Task: estimate the r²SCAN+SOC result for Ga4CuIr3La2 [P-4m2] (ε_biax = +2% in the (110) plane).
Answer: density of states within about 0.2 eV of the Fermi energy 0.660 states/eV per atom

Q: What does DFT (LDA) give for NbSi2 [P6/mmm]?
A: The cell volume per atom is 14.4 Å³ per atom.
Experimentally, NbSi2 (P6222) has a volume of 14.60 Å³/atom (diffraction).

Q: What does PBEsol+SOC give for Co2HfP2 [I4/mmm]?
A: The net magnetic moment μ is 0.18 μ_B/atom.

Q: What does HISS give for AlNi12P3 [P4/mmm] (ε_biax = -1.6% in the (100) plane)?
A: The computed band gap is 0.00 eV.

Task: estimate the Stillinger-Weber (force field) result for Cd3Hg3Se5Te [P3m1].
Answer: G_H 22.34 GPa, VRH Young's modulus 58.29 GPa, second-order elastic constant C11 80.52 GPa, second-order elastic constant C12 33.98 GPa, second-order elastic constant C13 32.92 GPa and second-order elastic constant C33 87.41 GPa

Q: What does SevenNet-0 (machine-learned potential) give for WLaMg2O6 [R3] (remark: without LO-TO splitting)?
A: The highest-frequency Γ mode without LO–TO splitting is 720 cm⁻¹.

Task: estimate the DFT (r2SCAN) result for L12 InPt3 (+1.6% strain along [110], no Poisson relaxation).
Answer: density of states within about 0.2 eV of the Fermi energy 0.736 states/eV per atom, ⟨v_F⟩ 4.105 10⁵ m/s, total energy per atom referenced to zero strain 3.946 meV per atom and uniaxial stress (tension positive) 4.669 GPa

Q: What does rev-vdW-DF2 give for ZnSn5Mg2O8 [P4mm] (remark: doubtful)?
A: The directional harmonic mean hole mass ⟨1/m_h*⟩⁻¹ is 0.886 m0.

Task: estimate the EAM (force field) result for W3Mo2 [Fmmm] (+0.75% uniaxial strain along [001]).
Answer: total energy per atom referenced to zero strain 1.035 meV per atom and uniaxial stress (tension positive) 2.794 GPa

Task: estimate the DFT-PBEsol result for Ca3V2O8 [C2/m] (-1.5% uniaxial strain along [010]).
Answer: cell volume per atom 12.7 Å³ per atom

Task: estimate the HLE17 result for TiPbZnMgO6 [R3] (fixed MgZnPbMnO6 cell).
Answer: computed minimum vertical band gap 2.385 eV

Q: What does DFT (LDA) give for Ru3As [Pm-3n] (on the lattice of Fe3As)?
A: The density of states within about 0.2 eV of the Fermi energy is 1.163 states/eV per atom.

Q: What does DFT (r2SCAN) give for KC2N2I [C2/m] (+1% uniaxial strain parallel to [010])?
A: The cell volume per atom is 25.1 Å³ per atom.

Q: What does DFT (r2SCAN) give for ZnCuLaGe2 [I-4m2]?
A: The calculated density is 7.293 g/cm3, the mean nearest-neighbor separation is 2.662 Å, the a-axis length is 4.263 Å, the cell length c is 10.35 Å and the ⟨d⟩ from the La site to its 16 NNs is 3.310 Å.

Q: What does PET-OMat-S (machine-learned potential) give for Ti3HfC2N2 [R-3m]?
A: The minimum optical phonon frequency ω_min at the Γ point (imaginary modes negative) is 123.5 cm⁻¹.

Q: What does GLLB-SC give for Sr3SiO [Imma]?
A: The computed minimum vertical band gap is 0.995 eV.
As measured, Sr3SiO (Pnma) has an optical gap of 0.84 eV (from a Tauc plot for a direct gap, at room temperature, by diffuse reflectance, on a pressed powder).

Task: estimate the hybrid DFT (HSE06) result for AlScCs2F4Cl4 [I4/mmm].
Answer: computed minimum vertical band gap 6.134 eV

Task: estimate the BEEF-vdW result for Pd5Pt2Fe2Mn [P4/mmm] (fixed MnFe2Pt2Ni5 cell).
Answer: net magnetic moment μ 1.05 μ_B/atom

Task: estimate the SevenNet-l3i5 (machine-learned potential) result for Ni7W [Fm-3m].
Answer: aggregate compressional wave velocity V_P 5.572 km s⁻¹, polycrystalline shear wave velocity 2.784 km s⁻¹ and θ_D from elastic constants 415.0 K

Task: estimate the hybrid DFT (HSE06) result for Al3In3As4P2 [Cm].
Answer: computed band gap 1.68 eV

Q: What does HSE06+D3 give for C10H6Se2 [P-1] (on the lattice of C10H6S2)?
A: The electron effective mass is 1.33 m0.

Q: What does hybrid DFT (HSE06) give for K2NiF4-type Rb2ZnF4 [I4/mmm]?
A: The computed minimum vertical band gap is 7.742 eV and the directional harmonic mean hole mass ⟨1/m_h*⟩⁻¹ is 1.258 m0.

Q: What does PBE+U give for Eu3Fe4Ge4 [Immm]?
A: The net magnetic moment μ is 1.01 μ_B/atom.

Q: What does DFT-PBEsol give for SnNb3C [Cmcm]?
A: The formation energy is -0.45 eV atom⁻¹.